{"compound": "AgInSTe (010)", "space_group": "Cc, No. 9", "system": "4.3 Å thick film", "method": "DFT (LDA)", "remark": "doubtful: it includes the strain energy of another functional's geometry", "surface energy γ [J/m2]": 0.40}
{"compound": "Cd9Se3Te5S", "space_group": "P31m, No. 157", "system": "middle pair", "method": "Stillinger-Weber (force field)", "pair interaction energy E_int (negative values indicate attraction) [eV]": -0.071}
{"compound": "HfTa2Cr8Al", "space_group": "P3m1", "method": "DFT-r2SCAN", "cell length a [Å]": 4.866, "length of lattice vector c [Å]": 7.979}
{"compound": "MgCd5Te6", "space_group": "P-4m2, No. 115", "system": "Vac(Cd)^{0} (site 2 of 3), vs. pure elements, 24 atoms/cell", "method": "BEEF-vdW", "E_f [eV]": 2.60}
{"compound": "Sr2O5I (001)", "space_group": "C2, No. 5", "system": "11.3 Å thick film", "method": "MACE-MPA-0 (machine-learned potential)", "surface energy γ [J/m2]": 0.55}
{"compound": "CaNi4AsP2", "space_group": "P4/mmm, No. 123", "system": "P(As)^{0}, 32-atom host supercell", "method": "DFT-r2SCAN", "average outward movement of the atoms coordinating the defect site [Å]": -0.087, "greatest distance moved by any host atom [Å]": 0.088}
{"compound": "SrMgCu10", "space_group": "Pmmm, No. 47", "system": "Vac(Cu)^{0} (site 4 of 5), 24-atom host supercell", "method": "OFR2", "DOS near E_F (about ±0.4 eV) [states/eV per atom]": 0.346}
{"compound": "Hg2Zn3S4Se (100)", "space_group": "I-4m2, No. 119", "system": "5.9 Å thick film", "method": "DFT (LDA)", "ionization potential (IP) [eV]": 5.82}
{"compound": "BaScAuSe3", "space_group": "P21/m", "system": "(010) surface, 4.1 Å film", "method": "HISS", "calculated band gap E_g [eV]": 2.91}
{"compound": "Rb2NaRhCl6", "space_group": "P-3m1, No. 164", "method": "DFT-PBEsol", "cell volume per atom [Å³/atom]": 27.9}
{"compound": "PdAu2Cu2Zn2 (001)", "space_group": "C2/m, No. 12", "system": "12.5 Å thick film", "method": "DFT-HSE06", "calculated band gap E_g [eV]": 0.00}
{"compound": "TiNbMo6", "space_group": "Amm2, No. 38", "method": "DFT-PBEsol", "DOS near E_F (about ±0.4 eV) [states/eV per atom]": 0.619}
{"compound": "NaO3 (010)", "space_group": "Imm2, No. 44", "system": "13.5 Å thick film", "method": "HSE03", "calculated band gap E_g [eV]": 0.00}
{"compound": "ordered GaP0.6As0.4 (010)", "space_group": "Cm, No. 8", "system": "3.9 Å thick film", "method": "DFT-PBEsol", "surface energy γ [J/m2]": 0.64}
{"compound": "In3Ga2As4Sb (11-20)", "space_group": "R3m, No. 160", "system": "4.2 Å thick film", "method": "HISS", "calculated band gap E_g [eV]": 2.23}
{"compound": "Sc3Ir2Cu (110)", "space_group": "P4/mmm, No. 123", "system": "4.4 Å thick film", "method": "DFT-HSE06", "electron work function [eV]": 3.56}
{"compound": "InGaS3", "space_group": "Cmc21, No. 36", "system": "isolated sheet, layer count 1", "method": "rev-vdW-DF2", "calculated minimum direct band gap [eV]": 1.999, "measured": "bulk InGaS3 (P61): band gap = 2.73 eV (imaging spectroscopic ellipsometry)"}
{"compound": "Pt5AuZn2", "space_group": "Pbam, No. 55", "system": "Au(Pt)^{0} (site 1 of 3), vs. pure elements, 32 atoms/cell", "method": "DFT-PBEsol", "E_f [eV]": 0.18}
{"compound": "Sc2Te3", "space_group": "Immm", "system": "(010) surface, 17.3 Å film", "method": "DFT-HSE06", "electron affinity [eV]": 4.28}
{"compound": "L10 NiPt", "space_group": "P4/mmm, No. 123", "system": "Mo(Pt), 1 of 16 replaced", "method": "DFT-PBEsol", "remark": "doubtful: two programs disagree under PBEsol", "total magnetic moment per cell [μB]": 7.649}
{"compound": "MoGe2O6", "space_group": "C2/c, No. 15", "method": "DFT-r2SCAN", "cell volume per atom [Å³/atom]": 13.3}
{"compound": "Ag3PSe4 (100)", "space_group": "Pmn21, No. 31", "system": "15.7 Å thick film", "method": "DFT-r2SCAN", "surface energy γ [J/m2]": 0.27}
{"compound": "CaRuB", "space_group": "P4/nmm, No. 129", "system": "Ru(i)^{0}, 24-atom host supercell", "method": "DFT-r2SCAN", "greatest distance moved by any host atom [Å]": 0.135}
{"compound": "rhombohedral LaAlO3", "space_group": "R-3c, No. 167", "system": "Mo(Al), 1 of 8 replaced", "method": "BLYP+U", "remark": "doubtful", "calculated max. energy gap near E_F [eV]": 2.623, "measured": "undoped LaAlO3 (perovskite, R-3c): band gap = 5.6 eV"}
{"compound": "MgB4", "space_group": "Pnma, No. 62", "system": "Br(B) (5-fold site), 1 of 32 replaced", "method": "GW (G0W0@r2SCAN)", "calculated max. energy gap near E_F [eV]": 1.053, "calculated E_gap (HOMO-LUMO) [eV]": 1.053}
{"compound": "melilite-type Ba2MgGe2O7", "method": "MACE-MPA-0 (machine-learned potential)", "cell volume per atom [Å³/atom]": 16.9}
{"compound": "Ga7AlP4As4", "space_group": "P3m1, No. 156", "system": "Ge(As) (site 4 of 4), with 25% germanium", "method": "DFT-HSE06", "calculated E_gap (HOMO-LUMO) [eV]": 0.000}
{"compound": "InSb2S4F", "system": "Mg substituting for Sb (5-fold site) in a sheet, 1 in 8", "method": "DFT-r2SCAN", "substitution energy E_sub [eV]": -1.53}
{"compound": "Ti8C5", "space_group": "R-3m, No. 166", "method": "DFT-PBEsol", "DOS near E_F (about ±0.4 eV) [states/eV per atom]": 0.503}
{"compound": "In2Te3", "space_group": "R-3c", "system": "(0001) surface, 10.0 Å film", "method": "DFT-PBEsol", "ionization potential (IP) [eV]": 5.44}
{"compound": "TlCdZrF7", "space_group": "Cmcm", "system": "neutral Tl-on-Zr antisite, 40-atom cell, from the pure elements", "method": "DFT-r2SCAN", "E_f [eV]": 12.34}
{"compound": "Sr3Ga4", "space_group": "Immm", "system": "(010) surface, 7.1 Å film", "method": "DFT-r2SCAN", "DOS near E_F (about ±0.2 eV) [states/eV per atom]": 0.681}